Calculated properties

When defect chalcopyrite CdGa2S4 [I-4] is calculated with DFT-PBEsol, the lattice parameter a is 5.517 angstrom, the volumetric mass density is 4.073 g/cc and the average nearest-neighbour interatomic distance is 2.319 angstrom. Experiment gives CdGa2S4 (I-4) a = 5.57 Å and a density of 4.03 g/cm³ (defect chalcopyrite).
When NaCl-type BaSe is calculated with DFT-PBEsol, the lattice parameter a is 6.558 angstrom, the volumetric mass density is 5.094 g/cc, the average nearest-neighbour interatomic distance is 3.279 angstrom, the shortest Ba–neighbor distance in the first coordination shell is 3.279 angstrom and the longest Ba bond length in the first coordination shell is 3.279 angstrom. In the lab, it shows a = 6.6 Å and a density of 5.02 g/cm³ (B1).
We ran DFT-PBEsol on calcite (CaCO3) and found that its lattice parameter a is 5.007 angstrom, its c-axis lattice parameter is 16.86 angstrom, its volumetric mass density is 2.725 g/cc, its average nearest-neighbour interatomic distance is 1.506 angstrom, its shortest O–neighbor distance in the first coordination shell is 1.295 angstrom and its longest O bond length in the first coordination shell is 1.295 angstrom. In experiments on it, a = 4.989, c = 17.08 Å (calcite, X-ray powder diffraction) and the density is 2.71 g/cm³ (trigonal (marble)).
We ran DFT-PBEsol on B3 BeTe and found that its lattice parameter a is 5.605 angstrom, its volumetric mass density is 5.153 g/cc and its average nearest-neighbour interatomic distance is 2.427 angstrom. Experiment gives it a = 5.61 Å (sphalerite) and a density of 5.09 g/cm³ (zincblende, calculated (X-ray) density).
When rhombohedral AlBNAs [R3m] (at a pressure of 6 GPa) is calculated with DFT-PBEsol, the lattice parameter a is 3.213 angstrom, the c-axis lattice parameter is 16.06 angstrom, the volumetric mass density is 4.397 g/cc, the average nearest-neighbour interatomic distance is 1.774 angstrom, the shortest Al–neighbor distance in the first coordination shell is 1.931 angstrom and the longest Al bond length in the first coordination shell is 1.931 angstrom.
When B2 RuAl is calculated with DFT-PBEsol, the lattice parameter a is 2.976 angstrom, the volumetric mass density is 8.070 g/cc, the average nearest-neighbour interatomic distance is 2.577 angstrom, the shortest Ru–neighbor distance in the first coordination shell is 2.577 angstrom and the longest Ru bond length in the first coordination shell is 2.577 angstrom. In the lab, RuAl (Pm-3m) shows a = 2.992 Å (quoted from Fleischer et al.) and a density of 7.95 g/cm³ (B2).
We ran DFT-PBEsol on NaInO2 [R-3m] (+0.5% uniaxial strain along [0001]) and found that its lattice parameter a is 3.243 angstrom, its c-axis lattice parameter is 16.47 angstrom, its volumetric mass density is 5.639 g/cc, its average nearest-neighbour interatomic distance is 2.269 angstrom, its shortest In–neighbor distance in the first coordination shell is 2.211 angstrom and its longest In bond length in the first coordination shell is 2.211 angstrom. In experiments on unstrained NaInO2 (rhombohedral delafossite, R-3m), a = 3.235 Å (hexagonal setting).
When tetragonal InAl2NAs2 [I-4m2] (-1% (001) biaxial strain) is calculated with DFT-r2SCAN, the lattice parameter a is 3.785 angstrom, the c-axis lattice parameter is 15.88 angstrom, the volumetric mass density is 4.855 g/cc, the average nearest-neighbour interatomic distance is 2.249 angstrom, the shortest In–neighbor distance in the first coordination shell is 2.552 angstrom and the longest In bond length in the first coordination shell is 2.552 angstrom.
We ran DFT-PBEsol on B3 BeS and found that its lattice parameter a is 4.840 angstrom, its volumetric mass density is 2.406 g/cc, its average nearest-neighbour interatomic distance is 2.096 angstrom and its mean nearest-neighbour (NN) distance of beryllium for a coordination number of 4 is 2.096 angstrom. As measured, it has a = 4.87 Å (ZnS type) and a density of 2.36 g/cm³ (cubic, 298 K).
We ran DFT-PBEsol on RuCoSi2 [P4/mmm] and found that its lattice parameter a is 2.875 angstrom, its c-axis lattice parameter is 5.524 angstrom, its volumetric mass density is 7.864 g/cc and its average nearest-neighbour interatomic distance is 2.433 angstrom.
We ran DFT-PBEsol on hexagonal Ti3Al [P63/mmc] (at a pressure of 4.5 GPa) and found that its lattice parameter a is 5.614 angstrom, its c-axis lattice parameter is 4.556 angstrom, its volumetric mass density is 4.555 g/cc, its average nearest-neighbour interatomic distance is 2.758 angstrom, its shortest Ti–neighbor distance in the first coordination shell is 2.752 angstrom and its longest Ti bond length in the first coordination shell is 2.863 angstrom. Experimentally, Ti3Al (P63/mmc) at ambient pressure has a density of 4.2 g/cm³. Experimentally, Ti3Al (α2, D0_19, P63/mmc) at ambient pressure has a = 5.8 Å.
When WC-type NbN [P-6m2] (+2% biaxial strain in the (11-20) plane) is calculated with DFT-PBEsol, the lattice parameter a is 2.971 angstrom, the c-axis lattice parameter is 2.914 angstrom, the volumetric mass density is 8.095 g/cc, the average nearest-neighbour interatomic distance is 2.232 angstrom, the shortest N–neighbor distance in the first coordination shell is 2.232 angstrom and the longest N bond length in the first coordination shell is 2.257 angstrom. Experimentally, unstrained NbN (P-6m2) has a = 2.94, c = 2.79 Å (diffraction). Experimentally, unstrained NbN (phase not stated) has a density of 8.4 g/cm³ (298 K).
We ran DFT-PBEsol on Cu3Au-type PtCu3 (at a pressure of 4.5 GPa) and found that its lattice parameter a is 3.643 angstrom, its volumetric mass density is 13.25 g/cc, its average nearest-neighbour interatomic distance is 2.576 angstrom, its shortest Pt–neighbor distance in the first coordination shell is 2.576 angstrom, its longest Pt bond length in the first coordination shell is 2.576 angstrom and its volume change is -2.135 %. Measurements on PtCu3 (ordered Cu3Au type, Pm-3m) at ambient pressure find a = 3.682 Å.
We ran DFT-r2SCAN on cubic Na3SbSe4 and found that its lattice parameter a is 7.489 angstrom, its volumetric mass density is 4.006 g/cc, its average nearest-neighbour interatomic distance is 2.711 angstrom, its shortest Sb–neighbor distance in the first coordination shell is 2.493 angstrom and its longest Sb bond length in the first coordination shell is 2.493 angstrom. Experiment gives it a = 7.501 Å (diffraction).
When β1-Cu3Al [Fm-3m] is calculated with DFT-r2SCAN, the lattice parameter a is 5.782 angstrom, the volumetric mass density is 7.477 g/cc and the average nearest-neighbour interatomic distance is 2.504 angstrom. As measured, it has a = 5.84 Å (DO_3).
When NaCl-type ScAs (at a pressure of 10 GPa) is calculated with DFT-PBEsol, the lattice parameter a is 5.256 angstrom, the volumetric mass density is 5.483 g/cc, the average nearest-neighbour interatomic distance is 2.628 angstrom, the shortest As–neighbor distance in the first coordination shell is 2.628 angstrom, the longest As bond length in the first coordination shell is 2.628 angstrom and the volume change is -8.629 %. As measured, ScAs (rock-salt, Fm-3m) at ambient pressure has a = 5.49 Å.
We ran DFT-PBEsol on MgO (+1% (111) biaxial strain) and found that its lattice parameter a is 4.233 angstrom, its volumetric mass density is 3.530 g/cc, its average nearest-neighbour interatomic distance is 2.116 angstrom, its shortest O–neighbor distance in the first coordination shell is 2.116 angstrom, its longest O bond length in the first coordination shell is 2.116 angstrom and its out-of-plane strain ε_⊥ for the (111) orientation is -0.359 %. Measurements on unstrained MgO (periclase, Fm-3m) find a density of 3.58 g/cm³ (298 K). Measurements on unstrained MgO (rocksalt, Fm-3m) find a = 4.214 Å (single crystal, XRD 002 reflection).